DFT results

## ReSTe in P-6m2, P = 2 GPa
PBE+D3(BJ) results
volume: 19.4 Å³ per atom
measured: ReSTe (F-43m) at ambient pressure: volume 21.11 Å³/atom (296 K, diffraction)

## Ti2CoCu in P4/mmm, uniaxially strained by -1% along [100]
r²SCAN results
DOS near E_F (about ±0.2 eV): 1.079 states/eV per atom
Fermi velocity averaged over the Fermi surface: 2.689 10⁵ m/s
elastic strain energy: 0.667 meV/atom
uniaxial normal stress (compression negative): -1.561 GPa

## HfNbN2 in P-6m2
r²SCAN results
DOS near E_F (about ±0.2 eV): 0.333 states/eV per atom
Fermi velocity averaged over the Fermi surface: 4.648 10⁵ m/s

## monoclinic hafnium(IV) oxide in P2_1/c
r²SCAN results
calculated energy band gap: 4.62 eV
measured: band gap 5.8 eV (monoclinic)

## Mg2Co3Fe3C2 in P-4m2
GGA-PBEsol results
volume: 10.6 Å³ per atom

## 1T-hafnium(IV) selenide in P-3m1, uniaxially strained by -0.8% along [11-20]
PBE+D3(BJ) results
frequency of the lowest Γ-point optical mode (negative values denote imaginary frequencies): 96.83 cm^-1

## Ba6SnSiO10 in I-42m
GGA-PBEsol results
crystallographic density D_x: 5.964 g/cm^3
mean nearest-neighbour (NN) spacing: 2.185 Å
unit-cell parameter a: 7.294 Å
c: 11.83 Å
average Sn-site bond length (4 nearest neighbors): 1.940 Å

## ScBa2NbO6 in P4/mmm
LDA results
calculated energy band gap: 0.40 eV

## InGaAlN3 in I4mm
GGA-PBE results
remark: doubtful: the gap is so narrow that the bands may be crossed or inverted
calculated energy band gap: 0.14 eV

## BST 50/50 in Fm-3m, +3% [111] uniaxial strain, lateral dimensions fixed
CHGNet 0.3.0 (machine-learned potential) results
remark: without LO-TO splitting
ω_max(Γ): 749 cm^-1

## Hf5CN4 in I4/mmm, uniaxially strained by -3% along [110]
GGA-PBE results
volume: 11.6 Å³ per atom

## Cd2HgS2Se in P3m1
HSE03 results
calculated energy band gap: 0.77 eV

## Li2SnWO6 in R3
PBEsol0 results
calculated E_g (direct): 4.885 eV

## MgSnO3 in R3c
GW (G0W0 from PBE) results
calculated energy band gap: 4.11 eV
measured: MgSnO3 (phase not stated): optical gap 3.38 eV (film, direct allowed, spray-deposited from 1:1 Mg:Sn solution, annealed at 500 C, Tauc plot)

## Na2LaYO4 in C2/m, uniaxially strained by -3% along [100]
r²SCAN results
volume: 14.6 Å³ per atom

## Ti2TaNbSi8 in Cm, uniaxially strained by +1% along [001]
GGA-PBEsol results
DOS near E_F (about ±0.4 eV): 0.409 states/eV per atom
elastic strain energy: 0.675 meV/atom
uniaxial normal stress (compression negative): 1.628 GPa

## wurtzite cadmium(II) telluride in P6_3mc
GGA-PBE results
volume: 36.3 Å³ per atom
measured: CdTe (F-43m): volume 34.01 Å³/atom (diffraction)

## NiTi in R-3m
LDA results
heat of formation: -0.12 eV atom⁻¹
measured: NiTi (CsCl type, Pm-3m): formation enthalpy -15.9 kcal/mol (298 K)

## rhombohedral bismuth iron oxide
HSE06 results
calculated E_g (direct): 3.502 eV
largest local magnetic moment (spin contribution): 3.911 μ_B
measured: ordered moment 4.11 μB (rhombohedrally distorted perovskite, single crystal, for Fe)

## YScIn2N4 in Pm, (001) in-plane biaxial strain of -1.5%
PET-OMAD-S (machine-learned potential) results
volume: 12.4 Å³ per atom

## Ni9GaAl2 in P4/mmm, uniaxially strained by +2% along [100]
LDA results
total magnetic moment per atom: 0.08 Bohr magnetons per atom

## ZrTi3O8 in P1
SevenNet-l3i5 (machine-learned potential) results
volume: 12.6 Å³ per atom

## LaPbAlTiO6 in P42/mmc
PET-MAD-S 1.6 (machine-learned potential) results
volume: 11.5 Å³ per atom

## ST12 carbon
PBE+D4 results
remark: doubtful: it includes the strain energy of another functional's geometry
energy difference ΔE relative to the diamond-type (A4) structure: 913.8 meV/atom